Calculated properties

H4NF in P63mc, +1% biaxial strain in the (0001) plane; DFT (r2SCAN) (remark: without LO-TO splitting); maximum zone-center phonon frequency (no LO-TO splitting): 3181 cm^-1; vs experimental value: unstrained H4NF (P63mc): highest zone-centre phonon 2876 cm⁻¹ (powder, Raman spectroscopy)
rhombohedral GaAlNP in R3m, rhombohedral; DFT (PBE) (remark: without LO-TO splitting); maximum zone-center phonon frequency (no LO-TO splitting): 653 cm^-1
rhombohedral GaBN₂ in R3m, rhombohedral, external pressure of 20 GPa; DFT (PBEsol) (remark: without LO-TO splitting); maximum zone-center phonon frequency (no LO-TO splitting): 1141 cm^-1
Ru2AsTe in Pmm2; DFT (LDA) (remark: without LO-TO splitting); maximum zone-center phonon frequency (no LO-TO splitting): 278 cm^-1
trigonal MgBe₂N₂ in P3̄m1, trigonal; DFT (PBEsol) (remark: without LO-TO splitting); maximum zone-center phonon frequency (no LO-TO splitting): 793 cm^-1
B2 ruthenium aluminide, +1% (111) biaxial strain; DFT (PBEsol) (remark: without LO-TO splitting); maximum zone-center phonon frequency (no LO-TO splitting): 329 cm^-1
tetragonal HgZnAl₆ in P4/mmm, tetragonal; DFT (PBEsol) (remark: without LO-TO splitting); maximum zone-center phonon frequency (no LO-TO splitting): 285 cm^-1
LuSi2TaO8 in I-4m2; SevenNet-l3i5 (machine-learned potential) (remark: without LO-TO splitting); maximum zone-center phonon frequency (no LO-TO splitting): 1031 cm^-1
tetragonal TaRhCo₂ in P4/mmm, tetragonal; DFT (PBEsol) (remark: without LO-TO splitting); maximum zone-center phonon frequency (no LO-TO splitting): 258 cm^-1
rhombohedral In₂SeS in R3m, rhombohedral, -0.75% (0001) biaxial strain; optB88-vdW (remark: without LO-TO splitting); maximum zone-center phonon frequency (no LO-TO splitting): 262 cm^-1
tetragonal InGa₂N₃ in I4̄m2, tetragonal, +2% (001) biaxial strain, out-of-plane dimension fixed; CHGNet 0.3.0 (machine-learned potential) (remark: without LO-TO splitting); maximum zone-center phonon frequency (no LO-TO splitting): 475 cm^-1
delta-tungsten mononitride, -1.5% (0001) biaxial strain; DFT (PBEsol) (remark: without LO-TO splitting); maximum zone-center phonon frequency (no LO-TO splitting): 497 cm^-1
orthorhombic TiGe₂O₆ in C222, orthorhombic; rigid-ion Morse (force field) (remark: without LO-TO splitting); maximum zone-center phonon frequency (no LO-TO splitting): 1038 cm^-1
trigonal Te in P3121, -2.4% biaxial strain in the (0001) plane; r²SCAN+D3(BJ) (remark: without LO-TO splitting); maximum zone-center phonon frequency (no LO-TO splitting): 134 cm^-1; vs experimental value: unstrained Te (P3221): highest zone-centre phonon 142 cm⁻¹ (Raman)
Ge3Si in P-3m1, -0.8% uniaxial strain along [0001]; Tersoff (force field) (remark: without LO-TO splitting); maximum zone-center phonon frequency (no LO-TO splitting): 433 cm^-1
trigonal zinc germanium nitride in P3m1, trigonal; DFT (PBE) (remark: without LO-TO splitting); maximum zone-center phonon frequency (no LO-TO splitting): 736 cm^-1; vs experimental value: ZnGeN2 (Pna21): highest zone-centre phonon 785.9 cm⁻¹ (single crystal, polarized micro-Raman)
AlGaB2N4 in Amm2, +2% uniaxial strain along [001]; DFT (PBEsol) (remark: without LO-TO splitting); maximum zone-center phonon frequency (no LO-TO splitting): 934 cm^-1
ZrO2 in P42/nmc, +1% uniaxial strain along [110], other dimensions held; DFT (PBE) (remark: without LO-TO splitting); maximum zone-center phonon frequency (no LO-TO splitting): 609 cm^-1; vs experimental value: unstrained ZrO2 (tetragonal, P42/nmc): highest zone-centre phonon 648 cm⁻¹ (powder, Raman spectroscopy)
α-quartz GeO2 in P3121; DFT (PBE) (remark: without LO-TO splitting); maximum zone-center phonon frequency (no LO-TO splitting): 882 cm^-1; vs experimental value: highest zone-centre phonon 960 cm⁻¹ (Raman)
orthorhombic HfPdSi in Pnma, orthorhombic, external pressure of 5 GPa; PET-MAD-S 1.6+D3(BJ) (machine-learned potential) (remark: without LO-TO splitting); maximum zone-center phonon frequency (no LO-TO splitting): 388 cm^-1
W4Hf3Si5 in Cm; PET-MAD-S 1.6 (machine-learned potential) (remark: without LO-TO splitting); maximum zone-center phonon frequency (no LO-TO splitting): 442 cm^-1
Cu3Sn in P63/mmc, +3% uniaxial strain along [1-100], other dimensions held; DFT (PBEsol) (remark: doubtful: the k-mesh, or the interpolation on it, may be too coarse; without LO-TO splitting); maximum zone-center phonon frequency (no LO-TO splitting): 219 cm^-1
rhombohedral Ge₃Si₇ in R3m, rhombohedral; PET-OMAD-S (machine-learned potential) (remark: without LO-TO splitting); maximum zone-center phonon frequency (no LO-TO splitting): 489 cm^-1; vs experimental value: Ge3Si7 (alloy, Fd-3m): highest zone-centre phonon 499 cm⁻¹ (film, Raman)
3R-copper indium oxide; DFT (PBE) (remark: without LO-TO splitting); maximum zone-center phonon frequency (no LO-TO splitting): 626 cm^-1; vs experimental value: highest zone-centre phonon 678 cm⁻¹ (3-layer polytype, powder, Raman)
CuAu-ordered InGaP₂ in P4̄m2, tetragonal; PET-MAD-S 1.6 (machine-learned potential) (remark: without LO-TO splitting); maximum zone-center phonon frequency (no LO-TO splitting): 341 cm^-1; vs experimental value: InGaP2 (alloy, F-43m): highest zone-centre phonon 372 cm⁻¹ (infrared transmission)
cubic zirconium silicate in F4̄3m, cubic, external pressure of 1.5 GPa; DFT (PBEsol) (remark: without LO-TO splitting); maximum zone-center phonon frequency (no LO-TO splitting): 1070 cm^-1; vs experimental value: ZrSiO4 (zircon, tetragonal, I41/amd) at ambient pressure: highest zone-centre phonon 1008 cm⁻¹ (Raman spectroscopy)
Hg3SeTe2 in P-3m1; PET-OMAD-S (machine-learned potential) (remark: without LO-TO splitting); maximum zone-center phonon frequency (no LO-TO splitting): 114 cm^-1
SnGe2SiO8 in P2/m; DFT (PBEsol) (remark: without LO-TO splitting); maximum zone-center phonon frequency (no LO-TO splitting): 845 cm^-1
cubic Ba₂TiRuO₆ in Fm3̄m, cubic; DFT (PBEsol) (remark: without LO-TO splitting); maximum zone-center phonon frequency (no LO-TO splitting): 710 cm^-1
BaSe in Fm-3m, on the lattice of BaS; PET-OMat-S+D3(BJ) (machine-learned potential) (remark: without LO-TO splitting); maximum zone-center phonon frequency (no LO-TO splitting): 131 cm^-1; vs experimental value: unstrained BaSe (Fm-3m): highest zone-centre phonon 100 cm⁻¹ (infrared reflection TO mode)
orthorhombic WMo in Cmmm, orthorhombic, -1.6% uniaxial strain parallel to [001]; PET-OMat-S (machine-learned potential) (remark: without LO-TO splitting); maximum zone-center phonon frequency (no LO-TO splitting): 248 cm^-1
cubic LiCaBi in F4̄3m, cubic; MACE-MPA-0 (machine-learned potential) (remark: without LO-TO splitting); maximum zone-center phonon frequency (no LO-TO splitting): 234 cm^-1